tetragonal CoPt3Ni4 in No. 123, Fe incorporated on the Pt sublattice (site 1 of 2), 16.7% Fe
functional: GGA-PBEsol
density of states within about 0.4 eV of the Fermi level: 1.238 states/eV per atom
spin polarisation near the Fermi level: -43.82 %
net spin moment of the cell: 12.86 μB
largest spin moment on one atom: 3.013 μB

orthorhombic BaAg2VS4 in No. 23
functional: GGA-PBEsol
lowest optical phonon at the zone centre (negative if imaginary): 18.09 cm⁻¹

tetragonal PtNi3Si2 in No. 99, Al incorporated on the Si sublattice (next to 5 Ni and 4 Pt), 1 in 8
functional: GGA-PBEsol
substitution energy: 0.08 eV

RbAg3Se2 in C2/m
functional: MACE-MPA-0 (machine-learned potential)
volume: 26.1 Å³/atom
observed: volume 24.75 Å³/atom (diffraction)

Ba2Nb5O9 in P4/mmm, Hf substituting for Ba, 1 in 4
functional: optB88-vdW
density of states within about 0.4 eV of the Fermi level: 0.288 states/eV per atom

cubic MoCoSi in No. 216
functional: PET-OMat-S (machine-learned potential)
lowest optical phonon at the zone centre (negative if imaginary): 257.1 cm⁻¹

monoclinic TaW4S8Se2 in No. 8
functional: rVV10
density of states within about 0.4 eV of the Fermi level: 0.257 states/eV per atom

monoclinic Ca4MgCdP2As2 in No. 8
functional: r²SCAN
bulk modulus: 51 GPa

cubic MgRhNiIn in No. 216, neutral H interstitial, 32-atom cell, from the pure elements
functional: r²SCAN
defect formation energy: 0.30 eV

rhombohedral Pt4Au3 in No. 166, Pd incorporated on the Pt sublattice (site 1 of 2), 25% Pd
functional: LAK
density of states within about 0.4 eV of the Fermi level: 0.927 states/eV per atom

Zr5Te4 in I4/m, (101) surface, 14.3 Å film
functional: SG4
work function: 3.35 eV

cubic Hf12IrPt3 in No. 202
functional: r²SCAN-L
remark: doubtful: it includes the strain energy of another functional's geometry
energy of mixing from Hf3Pt and Hf3Ir in the Pm-3n structure: 0.163 meV/atom

tetragonal CrRh(110) in No. 123, 9.2 Å film
functional: GGA-PBEsol
remark: doubtful: the reference from which the result counts may be unsound
surface energy: 2.83 J/m2

orthorhombic Mg2Ag3In in No. 65, neutral H interstitial, 36-atom cell
functional: HSE
density of states within about 0.4 eV of the Fermi level: 0.180 states/eV per atom

monoclinic ZrTeS4 in No. 10, 2D form, 4 layers
functional: rVV10
ionization energy: 6.20 eV

trigonal TiTa2Ru6Al3 in No. 164, neutral vacant Ru site (next to 4 Al and 4 Ta), 36-atom cell
functional: r²SCAN
density of states within about 0.4 eV of the Fermi level: 0.451 states/eV per atom

cubic Nb2MoRu in No. 225, Fe incorporated on the Mo sublattice, 1 in 8
functional: HSE
remark: doubtful: it includes the strain energy of another functional's geometry
substitution energy: 0.74 eV

tetragonal ZrCd(110) in No. 129, 8.7 Å film
functional: r²SCAN+SOC
work function: 3.70 eV

orthorhombic SrPdIn2Ga2 in No. 36
functional: PET-OMat-S (machine-learned potential)
shear modulus (Hill average): 21.43 GPa
Young's modulus (Hill average): 56.02 GPa
highest zone-centre vibration of the computed cell: 178.7 cm⁻¹
energy of mixing from SrPdIn4 and SrPdGa4 in the Cmcm structure: 31.05 meV/atom
Poisson's ratio (Hill average): 0.307
longitudinal speed of sound in a polycrystal: 3.382 km/s

tetragonal ZrRuPdGa in No. 119, neutral vacant Ru site, 32-atom cell, from the pure elements
functional: r²SCAN-L
remark: doubtful: it includes the strain energy of another functional's geometry
defect formation energy: 1.07 eV

tetragonal potassium bromoplatinite in No. 123
functional: MACE-MPA-0+D3(BJ) (machine-learned potential)
volume: 34.3 Å³/atom

Pr2Pt2In, thin (100)-oriented layer, about 8 Å thick, with La for the outermost Pr
functional: GGA-PBEsol
work function: 2.79 eV

Hg7Se3Te4 in Cm, neutral Hg vacancy (site 4 of 7), 42-atom cell, from the pure elements
functional: DFT-LDA
remark: doubtful: it includes the strain energy of another functional's geometry
defect formation energy: 1.89 eV

monoclinic Sr4GaBi(110) in No. 15, 15.1 Å film
functional: GGA-PBEsol
calculated band gap: 0.00 eV